{"compound": "SiP", "space_group": "P-3m1", "method": "optB88-vdW", "atomic volume [A^3/atom]": 21.2, "lab value": "SiP (Cmc21): volume = 20.64 Å³/atom (293 K, diffraction)"}
{"compound": "ZrNi₂Si₂ (zirconium nickel silicide)", "space_group": "I4/mmm", "system": "(110) in-plane biaxial strain of -0.75%", "method": "HSE", "DOS within ~0.2 eV of EF [states/eV per atom]": 0.354, "total energy per atom referenced to zero strain [meV/atom]": 1.474, "mean in-plane stress σ∥ (positive = tensile) [GPa]": -2.436}
{"compound": "AsIn₄P₃", "space_group": "R3̄m", "method": "DFT-LDA", "heat of formation [eV per atom]": -0.05}
{"compound": "beryllium selenide", "space_group": "P4/nmm", "system": "[100] axis strained uniaxially by -0.5%", "method": "HISS", "calculated band gap [eV]": 3.91, "lab value": "unstrained BeSe (adamantine, F-43m): band gap = 4.3 eV (300 K)"}
{"compound": "H₂I₂OPb₂S", "space_group": "Cm", "method": "optB86b-vdW", "hole effective mass (harmonic mean over directions) [mₑ]": 1.039}
{"compound": "Hf2TaAl", "space_group": "P4/mmm", "method": "SCAN+rVV10", "atomic volume [A^3/atom]": 18.6}
{"compound": "BaPt₂In intermetallic", "space_group": "R3̄m", "method": "HSE", "atomic volume [A^3/atom]": 26.0}
{"compound": "InAl4As4Sb", "space_group": "Imm2", "method": "PET-MAD-S 1.6+D3(BJ) (machine-learned potential)", "heat of formation [eV per atom]": -0.45}
{"compound": "rock-salt magnesium telluride", "system": "(001) in-plane biaxial strain of +0.5%", "method": "HSE", "calculated direct band gap [eV]": 2.958, "lab value": "unstrained MgTe (F-43m): band gap = 3.67 eV (2 K)"}
{"compound": "Zn₂HfO₄ (zinc hafnium oxide)", "space_group": "Fd3̄m", "method": "GGA-PBEsol", "lowest optical phonon frequency at Γ (imaginary shown as negative) [cm-1]": 105.6, "mean high-frequency relative permittivity": 4.528, "isotropic average of the lattice thermal conductivity tensor at 300 K [W m-1 K-1]": 8.007, "mean phonon thermal conductivity κph at 300 K, excluding phonon-isotope scattering [W m-1 K-1]": 8.059, "long-wavelength index of refraction (isotropic average)": 2.128, "Δn (ne − no)": 0.000}
{"compound": "Mg₂SeTe", "space_group": "R3̄m", "method": "GGA-PBEsol", "atomic volume [A^3/atom]": 23.0}
{"compound": "Ti2SeO", "space_group": "P-62m", "method": "GGA-PBEsol", "heat of formation [eV per atom]": -1.47}